Simulation summary

Measurements on ZnCO3 (R-3c) find a volume of 9.39 Å³/atom (diffraction). Within optB88-vdW, smithsonite (ZnCO3) [R-3c] is found to have an average volume per atom of 9.6 Å3/atom. In experiments on Pb (Fm-3m), the volume is 30.32 Å³/atom (diffraction). Within r²SCAN+rVV10, fcc metallic lead is found to have an average volume per atom of 30.5 Å3/atom. Experimentally, Tl (P63/mmc) has a volume of 28.57 Å³/atom (297 K, diffraction). thallium metal [No. 194] was studied in r²SCAN0, where its average volume per atom equals 29.6 Å3/atom. As measured, Na2ZnGe2S6 (Cc) has a volume of 22.68 Å³/atom (293 K, diffraction). Na<sub>2</sub>ZnGe<sub>2</sub>S<sub>6</sub> [No. 9] was studied in DFT (r2SCAN), where its average volume per atom equals 23.3 Å3/atom. Measurements on Ba3Bi2TeO9 (P-3c1) find a volume of 16.41 Å³/atom (diffraction). Within DFT (PBEsol), Ba<sub>3</sub>Bi<sub>2</sub>TeO<sub>9</sub> [No. 165] is found to have an average volume per atom of 16.3 Å3/atom. When Nb5Si3 (I4/mcm) is measured, the volume is 15.91 Å³/atom (diffraction). Within OFR2, Nb5Si3 [I4/mcm] is found to have an average volume per atom of 16.0 Å3/atom. Measurements on Bi7O5F11 (C2) find a volume of 14.85 Å³/atom (293 K, diffraction). Within DFT (PBE), Bi<sub>7</sub>O<sub>5</sub>F<sub>11</sub> [No. 5] is found to have an average volume per atom of 15.7 Å3/atom. In the lab, SmRh2 (Fd-3m) shows a volume of 17.61 Å³/atom (diffraction). Within OFR2, cubic Laves phase SmRh<sub>2</sub> is found to have an average volume per atom of 17.7 Å3/atom. In experiments on NdB6 (Pm-3m), the volume is 10.05 Å³/atom (diffraction). Within r²SCAN+D4, NdB6 [Pm-3m] is found to have an average volume per atom of 10.0 Å3/atom. Experimentally, Os (P63/mmc) has a volume of 13.98 Å³/atom (diffraction). Within DFT (PBEsol), Os [P63/mmc] is found to have an average volume per atom of 13.9 Å3/atom. In the lab, TlSe (I4/mcm) shows a volume of 28.02 Å³/atom (diffraction). tetragonal thallium monoselenide was studied in PET-OMATPES (a learned potential that was trained on r²SCAN), at its own relaxed structure and not DFT's, where its average volume per atom equals 29.4 Å3/atom. Measurements on SbSI (Pnma) find a volume of 29.49 Å³/atom (diffraction). Within hybrid DFT (HSE06), paraelectric antimony sulfide iodide [No. 62] is found to have an average volume per atom of 33.0 Å3/atom. chromium tetraphosphide [No. 15] was studied in revTPSS, where its average volume per atom equals 14.6 Å3/atom. Experimentally, Mg(OH)2 (P-3m1) has a volume of 8.20 Å³/atom (diffraction). brucite magnesium dihydroxide [No. 164] was studied in DFT (r2SCAN), where its average volume per atom equals 8.0 Å3/atom. Measurements on WSe2 (P63/mmc) find a volume of 20.26 Å³/atom (diffraction). Within DFT (PBE), 2H-tungsten diselenide is found to have an average volume per atom of 24.3 Å3/atom. Experimentally, Cr3C2 (Pnma) has a volume of 9.02 Å³/atom (diffraction). chrome carbide [No. 62] was studied in BEEF-vdW, where its average volume per atom equals 8.8 Å3/atom.